First-principles data

* orthorhombic manganese tetraboride (space group No. 71): r2SCAN density of states at the Fermi level 0.058 per eV per atom
* Fe2CoRh (space group P4/mmm): r2SCAN Fe 3d partial density of states at the Fermi level per eV per Fe atom 0.80, Co 3d partial density of states at the Fermi level per eV per Co atom 0.22, Rh 4d partial density of states at the Fermi level per eV per Rh atom 0.31
* SrO2 (space group C2/c): r2SCAN shifted to the HSE06 gap index of refraction at 589 nm almost perpendicular to the ab-plane 1.68, index of refraction along b at a wavelength of 589 nm 1.70, real part of the refractive index at 589 nm with the electric field 8° off the a axis 1.84
* orthorhombic Au5Ga2La (space group No. 71): r2SCAN Ga quadrupolar coupling constant CQ (absolute value) 29.0 MHz, highest nuclear quadrupole resonance frequency of gallium 14.9 MHz
* orthorhombic Ge4IrLa2Ru (space group No. 38): r2SCAN occupation n_5d per La atom 2.1, centroid of the occupied La 5d PDOS (EF = 0) -2.54 eV, occupation n_4f per La atom 0.2, centroid of the occupied La 4f PDOS (EF = 0) -1.67 eV, occupation n_4d per Ru atom 7.5, centroid of the occupied Ru 4d PDOS (EF = 0) -2.11 eV
* Ba3Sr2Au4 (space group C2/m): r2SCAN imaginary part of the dielectric constant due to interband transitions at 0.5 eV 41, imaginary part of the dielectric constant due to interband transitions at 0.75 eV 28, imaginary part of the dielectric constant due to interband transitions at 1 eV 28, imaginary part of the dielectric constant due to interband transitions at 1.25 eV 24, imaginary part of the dielectric constant due to interband transitions at 1.5 eV 17, imaginary part of the dielectric constant due to interband transitions at 2 eV 7.4
* tetragonal GeLaPd (space group No. 109): r2SCAN Pd quadrupolar coupling constant CQ (absolute value) 251 MHz, highest nuclear quadrupole resonance frequency of palladium 75.1 MHz, EFG Vzz (Ge) 1.75 ×10²¹ V/m², asymmetry parameter of the electric field gradient at Ge 0.01, Ge quadrupolar coupling constant CQ (absolute value) 8.28 MHz, highest nuclear quadrupole resonance frequency of germanium 1.38 MHz
* AcAl2 (space group P6/mmm): r2SCAN intraband plasma frequency 3.78 eV, RMS Fermi velocity 5.35 ×10⁵ m/s, ρ0 × λ 19.3 ×10⁻¹⁶ Ω m², smallest intraband plasma frequency 3.30 eV, maximum plasma frequency 4.00 eV, best-axis ρλ 17.3 ×10⁻¹⁶ Ω m²
* monoclinic Ag3Cl2F6Ge (space group No. 12): r2SCAN calculated band gap 0.00 eV
* La2Sc2CSb2 (space group I4/mmm): r2SCAN calculated band gap 0.00 eV
* tetragonal Ag3ScY2 (space group No. 123): r2SCAN average volume per atom 22.5 Å^3/atom
* monoclinic CuO5RuSr (space group No. 15): r2SCAN logarithmic volume derivative of the magnetic moment 0.83, inverse volume compressibility 89.7 GPa
* tetragonal lead(IV) oxide (space group No. 141): r2SCAN splitting of the top two valence bands 0.00 eV
* orthorhombic Al2Au2Mg (space group No. 59): r2SCAN imaginary part of the dielectric constant due to interband transitions at 0.5 eV 31, imaginary part of the dielectric constant due to interband transitions at 0.75 eV 31, imaginary part of the dielectric constant due to interband transitions at 1 eV 23, imaginary part of the dielectric constant due to interband transitions at 1.25 eV 19, imaginary part of the dielectric constant due to interband transitions at 1.5 eV 18, imaginary part of the dielectric constant due to interband transitions at 2 eV 18
* triclinic AsCoF6Rb (space group No. 1): r2SCAN+U mean Rb Bader volume 27.2 Å³, mean Co Bader volume 10.6 Å³, mean As Bader volume 13.9 Å³, mean F Bader volume 16.0 Å³
* orthorhombic CoCu2O3 (space group No. 59): HSE06 calculated band gap 3.17 eV; vs experiment: CoCu2O3 (Pmmn): band gap = 1.34 eV (nanostructure, diffuse reflectance)
* monoclinic BaI6Th (space group No. 9): r2SCAN+rVV10 normalized first moment of the occupied I 5p projected density of states about the VBM -1.29 eV
* tetragonal Ag2SrZn4 (space group No. 139): r2SCAN unscreened free-electron (Drude) plasma energy 5.27 eV, lowest plasmon excitation energy 10.75 eV, plasmonic quality factor −ε1/ε2 at 633 nm 0.36, total solar absorptance of an opaque surface 34 %, visible transmittance T_vis at a film thickness of 10 nm 26 %, hyperbolic bandwidth 0.00 eV
* Ca7SnN6 (space group Ibam): r2SCAN shifted to the HSE06 gap refractive index along the a axis at 589 nm 2.61, index of refraction along b at a wavelength of 589 nm 2.54, refractive index for 589 nm light polarised parallel to the c-axis 2.48
* trigonal Mg3SnZn8 (space group No. 156): r2SCAN L* value 93, colour parameter a* 0.00, yellowness (b*) -1, chroma (C*ab) 1
* monoclinic CoNiSe4 (space group No. 12): r2SCAN+rVV10 C44 30.2 GPa, C55 30.4 GPa, C66 28.8 GPa, C15 -10.0 GPa, C25 -20.1 GPa, C35 -29.8 GPa
* monoclinic Br4F6V (space group No. 14): r2SCAN+rVV10 energy above the convex hull 0.0 meV atom⁻¹, cohesive energy per atom 3.22 eV/atom, theoretical density 3.88 g/cm³
* orthorhombic Ba3Ge4Pt4 (space group No. 71): r2SCAN average volume per atom 23.7 Å^3/atom
* LaPt2ZnGa (space group I-4m2): r2SCAN bulk modulus 121 GPa